Computed values

r2SCAN0 predicts that ordered Sc0.25Ga0.25Al0.5N (P3m1, no. 156) (uniaxial [0001] strain of -0.5%) has a calculated bandgap energy of 5.12 eV. HISS gives MoAl (Cmcm) a calculated bandgap energy of 0.00 eV. r2SCAN+D4 gives β-InSe (P63/mmc) a calculated bandgap energy of 0.88 eV. In the lab, InSe (P63/mmc) shows a band gap of 1.34 eV (as the energy of the lowest free exciton, at 17 K, by optical absorption, on a single crystal). HSE06 predicts that TiRu2Al3 (Pm) has a calculated bandgap energy of 0.00 eV. HSE06 gives zircon-type LuVO4 (I41/amd) (-1% uniaxial strain along [110]) a calculated bandgap energy of 4.48 eV. When unstrained LuVO4 (I41/amd) is measured, the band gap is 3.76 eV (optical absorption). PBEsol gives ScCuTe2 (R3m, no. 160) a calculated bandgap energy of 0.00 eV. PBEsol gives Y6C3Se2S (C2/m, no. 12) (under 3 GPa pressure) a calculated bandgap energy of 0.00 eV. DD-r2SCANH gives HfPbGe2O8 (P2/m) a calculated bandgap energy of 2.81 eV. MVS gives lutetium niobate (LuNbO4) (P2_1/c, no. 14) a calculated bandgap energy of 2.65 eV. HSE06 gives SnSi5 (P3m1, no. 156) a calculated bandgap energy of 0.59 eV. HSE06 gives Ti2GaGe3 (Amm2) (+1.6% biaxial strain in the (001) plane) a calculated bandgap energy of 0.00 eV. AM05 predicts that ZnInGaSe2STe (P1, no. 1) has a calculated bandgap energy of 1.13 eV. HSE06 gives Rb2KTlI4 (P2/m) (+2.4% uniaxial strain along [100]) a calculated bandgap energy of 4.29 eV. HSE12s+SOC predicts that Pb4SnS3Se2 (Imm2, no. 44) (-3% equibiaxial strain in (100), other strain components zero) has a calculated bandgap energy of 0.16 eV. PBEsol predicts that TaNi (P4/nmm, no. 129) (+1.5% equibiaxial strain in (001), other strain components zero) has a calculated bandgap energy of 0.00 eV. HISS predicts that ordered Cd0.2Mg0.6Zn0.2S0.4Te0.6 (Cm, no. 8) (biaxially strained by -1.6% in the (001) plane) has a calculated bandgap energy of 2.47 eV.